compound & space group & system & experimental value & functional & remark & result \\
\hline
F$_{4}$MgZn & Cmmm & (100) facet, 10.1 Å thick film & - & PBE0@PBE & - & electron affinity 3.80 eV \\
AlInGa2P4 & I-42m & neutral Ga-on-In antisite, 32-atom cell & - & HSE06@PBE & - & theoretical widest gap near the Fermi level 2.288 eV; theoretical gap between filled and empty levels 2.288 eV \\
D024 Pd$_{3}$Th & - & - & - & optB86b-vdW & - & density of states within about 0.4 eV of the Fermi level 0.228 states/eV per atom \\
AlAs$_{3}$Ga$_{2}$In$_{3}$P$_{3}$ & Cm & (010) facet, 6.1 Å thick film & - & HSE06@PBE & - & theoretical smallest direct gap 1.115 eV \\
CuPt-ordered AsGa$_{2}$Sb & R3m & - & - & DFT (PBE) & - & lattice constant a 4.232 Å; lattice constant c 20.74 Å \\
β-bismuth trifluoride & - & (100) facet, 9.8 Å thick film & - & DFT (PBE) & - & electron affinity 3.26 eV \\
GaAlAs2 & Cm & (010) surface, 10.0 Å film & - & DFT-LDA & doubtful: it includes the strain energy of another functional's geometry & surface energy 0.78 J/m2 \\
Nb (niobium) & - & (110) facet, 14.0 Å thick film & Nb (Im-3m): mean surface energy = 2.1 J/m² (high temperature, near melting point) & PW91 & doubtful: it includes the strain energy of another functional's geometry & surface energy 2.05 J/m2 \\
HgNa$_{2}$O$_{2}$ & I4/mmm & (110) facet, 4.9 Å thick film & - & DFT (PBE) & - & mean distance to the nearest neighbour 2.140 Å; distance between the film's outermost nuclei 2.606 Å; shortest distance between two atoms 2.011 Å \\
Ag$_{2}$AlCu & P3m1 & (11$\bar{2}$0) facet, 8.5 Å thick film & - & DFT (PBE) & doubtful: it includes the strain energy of another functional's geometry & surface energy 1.01 J/m2 \\
BrCl$_{2}$Cs$_{2}$I$_{3}$Sn & Cm & - & - & DFT-LDA & doubtful: it includes the strain energy of another functional's geometry & formation energy -1.40 eV/atom \\
Al$_{5}$As$_{2}$GaPSb$_{3}$ & Pm & - & - & PBE+D3 & doubtful: it includes the strain energy of another functional's geometry & formation energy -0.29 eV/atom \\
AgCa & R$\bar{3}$m & - & AgCa (Cmcm): volume = 27.22 Å³/atom (diffraction) & DFT-LDA & - & volume 22.8 Å³/atom \\
ferroelectric orthorhombic hafnium oxide & - & (100) facet, 10.4 Å thick film & - & DFT (PBEsol) & - & ionization potential 7.20 eV \\
HgMgS$_{2}$ & R3m & (11$\bar{2}$0) facet, 8.1 Å thick film & - & PBEsol+D3(BJ) & - & ionization potential 6.16 eV \\
SnTe$_{4}$W & P$\bar{6}$m2 & $\mathrm{Sb_{Te}}$ defect (next to 3 W), 25% Sb doping & - & DFT-LDA & - & density of states within about 0.4 eV of the Fermi level 0.668 states/eV per atom \\